First-principles data

Task: estimate the r2SCAN result for AuCuSn2 (P3m1) (+2% uniaxial strain along [0001], other dimensions held).
Answer: density of states within about 0.4 eV of the Fermi level 0.324 states/eV per atom and uniaxial stress, positive in tension 3.204 GPa

Q: What does PBE give for Ni (spin-restricted) (remark: doubtful: the average over energy may be far from the value at the Fermi level itself, and can even change the other way)?
A: The density of states within about 0.4 eV of the Fermi level is 2.182 states/eV per atom.

Q: What does PBEsol give for orthorhombic W2MoN3 (tungsten molybdenum nitride) (Imm2, No. 44) (Imm2 configuration, 50% heteroatomic pairs)?
A: The density of states within about 0.4 eV of the Fermi level is 0.519 states/eV per atom.

Task: estimate the PBE result for orthorhombic TiNbTa2Si8 (titanium niobium tantalum silicide) (C222, No. 21) ((010) in-plane biaxial strain of -2.4%).
Answer: density of states within about 0.4 eV of the Fermi level 0.298 states/eV per atom, energy relative to the unstrained cell 25.47 meV/atom and mean in-plane stress, positive in tension -12.18 GPa

Task: estimate the r2SCAN+SOC result for Sn (Immm).
Answer: density of states within about 0.4 eV of the Fermi level 0.528 states/eV per atom

Task: estimate the RPBE result for ZrTiTa4Si12 (P2).
Answer: density of states within about 0.4 eV of the Fermi level 0.259 states/eV per atom

Task: estimate the LDA result for Mn2CoNi (Pmmm) (+1% biaxial strain in the (001) plane).
Answer: density of states within about 0.4 eV of the Fermi level 1.347 states/eV per atom and largest spin moment on one atom 2.013 μB

Task: estimate the PBE+D3(BJ) result for monoclinic SbGaAl6N8 (Pm, No. 6).
Answer: density of states within about 0.4 eV of the Fermi level 0.076 states/eV per atom

Q: What does PBE give for trigonal Ta4MoS8 (tantalum molybdenum sulfide) (P-3m1, No. 164)?
A: The density of states within about 0.4 eV of the Fermi level is 0.478 states/eV per atom.

Task: estimate the RPBE result for FeNiO2 (C2/m) (-0.5% uniaxial strain along [010]) (remark: doubtful: the average over energy may be far from the value at the Fermi level itself, and can even change the other way).
Answer: density of states within about 0.4 eV of the Fermi level 0.745 states/eV per atom

Task: estimate the r2SCAN result for hexagonal W6MoN7 (tungsten molybdenum nitride) (P-6m2, No. 187).
Answer: density of states within about 0.4 eV of the Fermi level 0.507 states/eV per atom

Q: What does PBE give for CeVO4 (I41/amd) (-0.8% biaxial strain in the (100) plane) (remark: doubtful)?
A: The density of states within about 0.4 eV of the Fermi level is 0.759 states/eV per atom and the spin polarisation near the Fermi level is 84.46 %.

Task: estimate the PBEsol result for monoclinic WTiNb2O8 (tungsten titanium niobium oxide) (Pm, No. 6) (under uniaxial strain of +1% in the [001] direction, other dimensions fixed).
Answer: density of states within about 0.4 eV of the Fermi level 0.472 states/eV per atom, energy relative to the unstrained cell 1.006 meV/atom and uniaxial stress, positive in tension 3.355 GPa

Q: What does GFN1-xTB (tight binding) give for orthorhombic W2MoReS8 (tungsten molybdenum rhenium sulfide) (Pmm2, No. 25) (-0.75% [100] uniaxial strain) (remark: doubtful: it relaxed to a cell whose proportions differ from the given one's by over 8%)?
A: The density of states within about 0.4 eV of the Fermi level is 0.222 states/eV per atom, the energy relative to the unstrained cell is 0.471 meV/atom and the uniaxial stress, positive in tension is -0.924 GPa.

Q: What does PBE give for hexagonal TaB2 (tantalum boride) (P63/mmc, No. 194) (with the lattice vectors of WB2)?
A: The density of states within about 0.4 eV of the Fermi level is 0.107 states/eV per atom.

Task: estimate the r2SCAN result for trigonal W-Mo-Al compound WMoAl10 (P312, No. 149) (under +6.75% shear between [11-20] and [1-100]).
Answer: density of states within about 0.4 eV of the Fermi level 0.193 states/eV per atom

Task: estimate the r2SCAN result for gamma-Co2SiO4 ((110) in-plane biaxial strain of +1.6%).
Answer: density of states within about 0.4 eV of the Fermi level 0.553 states/eV per atom, spin polarisation near the Fermi level -99.94 % and largest spin moment on one atom 2.691 μB
Measurements on unstrained Co2SiO4 (Pnma) find an ordered moment of 3.35 μB (single crystal, for Co, 2.5 K, Co2 (4c) site, neutron diffraction).

Q: What does PBE give for orthorhombic Cu4AlVO6 (copper aluminum vanadium oxide) (F222, No. 22)?
A: The density of states within about 0.4 eV of the Fermi level is 0.478 states/eV per atom, the spin polarisation near the Fermi level is 58.36 % and the largest spin moment on one atom is 1.086 μB.

Q: What does PBE give for tetragonal Mo3P (molybdenum phosphide) (I-42m, No. 121)?
A: The density of states within about 0.4 eV of the Fermi level is 0.700 states/eV per atom.

Task: estimate the optB88-vdW result for orthorhombic Ba2LaCu3O7 (-3% [001] uniaxial strain) (remark: doubtful).
Answer: density of states within about 0.4 eV of the Fermi level 0.397 states/eV per atom

Q: What does PBE+D3(BJ) give for trigonal TaTi3Se8 (tantalum titanium selenide) (P-3m1, No. 164)?
A: The density of states within about 0.4 eV of the Fermi level is 0.376 states/eV per atom.

Task: estimate the PBE result for triclinic Sn2Sb2Te5 (P-1, No. 2).
Answer: density of states within about 0.4 eV of the Fermi level 0.268 states/eV per atom

Task: estimate the LAK result for orthorhombic HfZrTi2Ge4Si4 (C222, No. 21) (under uniaxial strain of +1.5% in the [010] direction, other dimensions fixed).
Answer: density of states within about 0.4 eV of the Fermi level 0.330 states/eV per atom

Task: estimate the r2SCAN result for pyrite-type FeTe2 (Pa-3, No. 205) (remark: doubtful).
Answer: density of states within about 0.4 eV of the Fermi level 0.155 states/eV per atom

Q: What does revPBE+SOC give for S (Pmma)?
A: The density of states within about 0.4 eV of the Fermi level is 0.430 states/eV per atom.

Task: estimate the r2SCAN result for tetragonal Co-Ag-Al compound CoAgAl2 (P4/mmm, No. 123) (ferromagnetic).
Answer: density of states within about 0.4 eV of the Fermi level 0.249 states/eV per atom, spin polarisation near the Fermi level 12.49 % and largest spin moment on one atom 0.777 μB

Q: What does PBEsol give for monoclinic ZrVSe4 (zirconium vanadium selenide) (Pc, No. 7) ((001) in-plane biaxial strain of +0.8%)?
A: The density of states within about 0.4 eV of the Fermi level is 0.380 states/eV per atom, the spin polarisation near the Fermi level is 72.18 %, the largest spin moment on one atom is 1.258 μB, the energy relative to the unstrained cell is 0.940 meV/atom and the mean in-plane stress, positive in tension is 0.904 GPa.

Q: What does PBEsol give for trigonal TiNb3Al2C2 (titanium niobium aluminum carbide) (P-3m1, No. 164) (under biaxial strain of +2% in the (0001) plane, other dimensions fixed)?
A: The density of states within about 0.4 eV of the Fermi level is 0.409 states/eV per atom.

Q: What does PBEsol give for orthorhombic Fe2P (iron phosphide) (Pnma, No. 62)?
A: The density of states within about 0.4 eV of the Fermi level is 0.972 states/eV per atom, the spin polarisation near the Fermi level is -3.59 % and the largest spin moment on one atom is 1.388 μB.
As measured, Fe2P (P-62m) has an ordered moment of 2.2 μB (for Fe, the largest, at the site with five P neighbours, by neutron diffraction).

Q: What does MS2 give for trigonal GeSiCSn (P3m1, No. 156)?
A: The density of states within about 0.4 eV of the Fermi level is 0.281 states/eV per atom.

Q: What does WC give for orthorhombic Fe-Co-Ni compound FeCoNi2 (Pmm2, No. 25) ((010) in-plane biaxial strain of +1.6%)?
A: The density of states within about 0.4 eV of the Fermi level is 0.820 states/eV per atom, the spin polarisation near the Fermi level is -51.79 % and the largest spin moment on one atom is 2.849 μB.

Q: What does LDA give for orthorhombic Fe-Co-Ni compound Fe3Co2Ni7 (Amm2, No. 38)?
A: The density of states within about 0.4 eV of the Fermi level is 0.883 states/eV per atom, the spin polarisation near the Fermi level is -43.98 % and the largest spin moment on one atom is 2.647 μB.